Calculated properties

formula  symmetry  case  experiment  functional  remark  average volume per atom [Å3/atom]
ScMn6GaSn5  P-6m2  -  -  PBE  -  17
tetragonal K2SnCl6  P4/mnc  -1.5% uniaxial strain along [001]  unstrained K2SnCl6 (P4/mnc): volume = 27.61 Å³/atom (diffraction)  PBE  -  30
MoSSe  No. 186  -  -  rev-vdW-DF2  -  19
ordered Hf0.25Ti0.75O2  No. 65  -  -  r2SCAN  -  11
Rb2WCl6  No. 225  P = 1.5 GPa  Rb2WCl6 (Fm-3m) at ambient pressure: volume = 27.42 Å³/atom (293 K, diffraction)  MACE-MPA-0 (machine-learned potential)  -  28
ordered Y3Sc0.5In0.5N4  No. 12  (001) in-plane biaxial strain of -1%  -  PBEsol  -  13
Sr2PbMgNb2O9  No. 164  P = 10 GPa  -  PET-OMat-S (machine-learned potential)  -  13
zinc-blende SiGe  F-43m  +0.8% biaxial strain in the (001) plane  -  PBEsol  -  21
ordered Sn0.75Si0.25O2  No. 71  (001) in-plane biaxial strain of +2.25%  -  PBE  -  12
ordered Ge0.5Si0.5O2  No. 9  (001) in-plane biaxial strain of -2.4%  -  PET-MAD-S 1.6 (machine-learned potential)  -  15
Bi2SbTe3  No. 164  (0001) in-plane biaxial strain of -0.8%  -  PBEsol  -  31
In3GaSe4  I422  at 0.5 GPa  -  PBE  -  27
ScNbAs2  No. 187  P = 2.5 GPa  -  PBEsol  -  18
rock-salt NaF  No. 225  (111) in-plane biaxial strain of -2%  unstrained NaF (Fm-3m): volume = 12.49 Å³/atom (341 K, diffraction)  PET-OMat-S+D3(BJ) (machine-learned potential)  -  12
Hg3SeTe2  No. 21  -  -  PET-OMat-S (machine-learned potential)  -  31
KTaO2S  No. 123  P = 20 GPa  -  SevenNet-l3i5 (machine-learned potential)  -  14
Mg  No. 229  -  Mg (P63/mmc): volume = 23.79 Å³/atom (diffraction)  r2SCAN+D3(BJ)  -  22
TaNbN2  Pmm2  +1% biaxial strain in the (001) plane  -  PBEsol  -  11
WNb  Cmmm  -  -  PBE  -  17
ordered MgS0.2Te0.8  No. 160  -  -  PBEsol  -  32
Ba3Ca2Bi3  No. 115  -  -  PBE+D3(BJ)  -  40
ordered ZnS0.25Se0.25Te0.5  No. 6  -  -  PBE  -  26
RbPb2AsBr2  P-6m2  -  -  PET-OMat-S (machine-learned potential)  -  35
CePt2Si2  P4/nmm  -  -  MACE-MPA-0 (machine-learned potential)  -  18
CoTi  No. 221  -  -  PBE  -  13
Pt4SiGe3  Pm  +2% biaxial strain in the (001) plane  -  optB88-vdW  -  17
GeSi2N4  No. 11  -  -  MACE-MPA-0 (machine-learned potential)  -  11
Li6CdCl8  No. 225  -  -  PBE  -  19
Cu2AuSn  Fm-3m  -  -  PET-OMat-S (machine-learned potential)  -  16
MnBi2Te4  No. 166  -  volume = 31.69 Å³/atom (diffraction)  PET-OMat-S+D3(BJ) (machine-learned potential)  -  31
cubic perovskite RbFeF3  -  -  -  r2SCAN  not the ground state  14
bcc Ti  -  -  volume = 17.68 Å³/atom (298 K, diffraction)  vdW-DF-cx  -  17